Calculated properties

With r²SCAN+rVV10, we obtain for monoclinic SbAsTe₃ (space group #12) a formation energy from the elements of -0.05 eV atom⁻¹.
With DFT-r2SCAN, we obtain for the (011̄2) facet of rhombohedral Sc₇Au₈YS₁₆ (space group #166) a specific surface energy of 0.46 J/m^2.
Calculations on Sr2Pr3As4Br (space group P63/mmc) with DFT-HSE06 (remark: 4f levels left out) yield a calculated direct band gap of 0.90 eV.
With r²SCAN+rVV10, we obtain for orthorhombic K₂N₄O₃ (space group #31) a K_0 of 30 GPa.
Calculations on trigonal Zn₃Ni₄Co₂Ta₃ (space group #164) with Meep, on r²SCAN yield an extinction ratio of the wire-grid polariser at a wavelength of 365 nm of 41.7 dB and a 365 nm transmittance as a wire-grid polarizer of 62 %.
With DFT-HSE06, we obtain for rhombohedral RhKTe₂ (space group #166) a calculated direct band gap of 1.37 eV and a calculated E_g^SOC of 0.64 eV.
Calculations on MgCdS2 (space group P-4m2) with Meep, on r²SCAN with the gap of HSE06 yield a flat-lens zone efficiency η under 633 nm illumination of 37 %.
Calculations on rhombohedral Be₄HgTe₄Se (space group #160) with DFT-r2SCAN yield a density of 5.75 g cm⁻³, an energy relative to competing phases of 81 meV/atom and a cohesive energy (E_coh) of 3.15 eV atom⁻¹.
With r²SCAN+rVV10, we obtain for C8H8Br (space group C222) a formation energy from the elements of 0.04 eV atom⁻¹.
With DFT-r2SCAN, we obtain for the (110) facet of tetragonal CaLiO (space group #129) a specific surface energy of 0.57 J/m^2.
Calculations on monoclinic Al₂Zn₂Y₃Ge₄As (space group #10) with DFT-r2SCAN yield a total magnetic moment per atom of 0.00 μ_B/atom.
Calculations on LuYFe4 (space group F-43m) with DFT-r2SCAN yield a largest local moment of 2.55 μ_B, a μ_0M of 0.90 T, a magnitude of the spin polarization at the Fermi level of 80 % and a min(E_non-FM) − E_FM of 83 meV per magnetic atom.
Calculations on Ta2W2B (space group Cmcm) with DFT-r2SCAN yield a density of 17.05 g cm⁻³, an energy relative to competing phases of 19 meV/atom, a cohesive energy (E_coh) of 8.02 eV atom⁻¹ and a density of states at the Fermi level of 0.33 per eV per atom.
With DFT-r2SCAN, we obtain for hexagonal Pd₇Mn (space group #187) a calculated energy band gap of 0.00 eV.
With DFT-r2SCAN, we obtain for hexagonal MgYBa₂Sb₃ (space group #194) a density of 4.94 g cm⁻³, an energy relative to competing phases of 97 meV/atom and a cohesive energy (E_coh) of 3.64 eV atom⁻¹.
Calculations on orthorhombic ordered Hf₀.₅Ti₀.₅O₂ (space group #29) with DFT-r2SCAN yield a formation energy from the elements of -3.55 eV atom⁻¹. When HfTiO4 (orthorhombic alpha-PbO2 type, disordered, Pbcn) is measured, the formation enthalpy is -2034 kJ/mol (powder, 298 K, oxide-melt solution calorimetry with tabulated oxide enthalpies).
Calculations on InAlSb2 (space group I-42d) (carriers: electrons) with PBEsol, with HSE06's band energies yield an abs(S) at n_e = 10¹⁸ cm⁻³ (same model) of 140 μV K⁻¹ and a conduction-band density-of-states mass from the HSE06 band structure of 0.07 m_0.
Calculations on FeCrRhO4 (space group Imma) with r²SCAN+U yield a total magnetic moment per atom of 0.14 μ_B/atom.
Calculations on orthorhombic Sb₂Te₃ (space group #62) with r²SCAN+rVV10 yield a formation energy from the elements of -0.10 eV atom⁻¹. Experimentally, Sb2Te3 (rhombohedral, R-3m) has a formation enthalpy of -56.5 kJ/mol (298 K).
With HSEsol, we obtain for LaP (space group P63/mmc) a mean atomic volume of 27.2 A^3/atom. When LaP (Fm-3m) is measured, the volume is 27.34 Å³/atom (diffraction).
Calculations on PtSn3S8 (space group P-3m1) with HSE06+D3 yield a mean atomic volume of 20.6 A^3/atom.
Calculations on hexagonal Rb₂Si₄O₉ (space group #176) with DFT-r2SCAN yield a K_0 of 101 GPa.
With DFT-r2SCAN, we obtain for L12 Ni3Pt (space group Pm-3m) a largest local moment of 0.91 μ_B, a μ_0M of 0.70 T, a magnitude of the spin polarization at the Fermi level of 76 % and a min(E_non-FM) − E_FM of 83 meV per magnetic atom. Experiment gives it a saturation moment per atom of 0.38 μB (Cu3Au type (L1_2), ordered, annealed, ordered; extrapolated to 0 K).
With DFT-r2SCAN, we obtain for rhombohedral TaLiO₂ (space group #160) a K_0 of 171 GPa.